When Ge3Si2C (I-4m2) (at 2.5 GPa) is calculated with DFT (r2SCAN), the atomic volume is 18 Å³/atom.

We ran PET-MAD-S 1.6 (machine-learned potential) on AgH3NI (No. 11) and found that its atomic volume is 16 Å³/atom.

When Fe3Ga (No. 71) (uniaxial strain ∥ [010]: -1%) is calculated with DFT (r2SCAN), the atomic volume is 12 Å³/atom. Experiment gives unstrained Fe3Ga (Pm-3m) a volume of 12.67 Å³/atom (diffraction).

When ordered SnS1.5Te0.5 (No. 6) is calculated with optPBE-vdW, the atomic volume is 27 Å³/atom.

When Zn2STe (R3m) is calculated with DFT-PBEsol, the atomic volume is 23 Å³/atom.

We ran OFR2 on Mg2TiO4 (C2/m) and found that its atomic volume is 12 Å³/atom.

We ran hybrid DFT (HSE06) on Cs2InAs (No. 38) and found that its atomic volume is 45 Å³/atom.

We ran PET-MAD-S 1.6 (machine-learned potential) on ordered Rb0.5K0.5AuSe0.5S0.5 (No. 38) and found that its atomic volume is 31 Å³/atom.

When ilmenite-type ZnSiO3 (R-3) is calculated with r²SCAN+D3(BJ), the atomic volume is 9 Å³/atom. Experiment gives ZnSiO3 (C2/c) a volume of 11.05 Å³/atom (diffraction).

We ran PBEsol0+SOC on Mg3Hg3Se5Te (No. 156) and found that its atomic volume is 28 Å³/atom.

When Hf3SSe5 (No. 146) is calculated with rVV10, the atomic volume is 25 Å³/atom.

We ran hybrid DFT (HSE06) on Li2Te (P4/nmm) and found that its atomic volume is 21 Å³/atom. As measured, Li2Te (Fm-3m) has a volume of 22.93 Å³/atom (diffraction).

We ran DFT-PBEsol on TlInCl3 (No. 146) and found that its atomic volume is 31 Å³/atom.

When ilmenite-type ZnSnO3 (uniaxial strain ∥ [0001]: +3.6%) is calculated with WC, the atomic volume is 12 Å³/atom.

We ran MACE-MPA-0 (machine-learned potential) on Mg4IrPdIn2 (No. 187) and found that its atomic volume is 20 Å³/atom.

When OsAsSe (P21/c) is calculated with hybrid DFT (HSE06), the atomic volume is 18 Å³/atom.

When BaO3 (No. 41) (under 10 GPa pressure) is calculated with hybrid DFT (HSE06), the atomic volume is 15 Å³/atom.

When La2Se3 (No. 62) is calculated with DFT-PBEsol, the atomic volume is 27 Å³/atom.

We ran PET-OMat-S (machine-learned potential) on IrPt2 (No. 139) and found that its atomic volume is 15 Å³/atom.

We ran DFT (LDA) on CoPtNi2 (No. 123) and found that its atomic volume is 11 Å³/atom.

When B3NP2 (No. 44) (uniaxial strain ∥ [010]: -3%) is calculated with DFT (LDA), the atomic volume is 9 Å³/atom.

When Cs2LuAgBr6 (No. 225) is calculated with MACE-MPA-0 (machine-learned potential), the atomic volume is 36 Å³/atom.

We ran BLYP on AuB (No. 139) and found that its atomic volume is 15 Å³/atom.

When MnAl5 (No. 189) is calculated with PET-OMat-S (machine-learned potential), the atomic volume is 14 Å³/atom.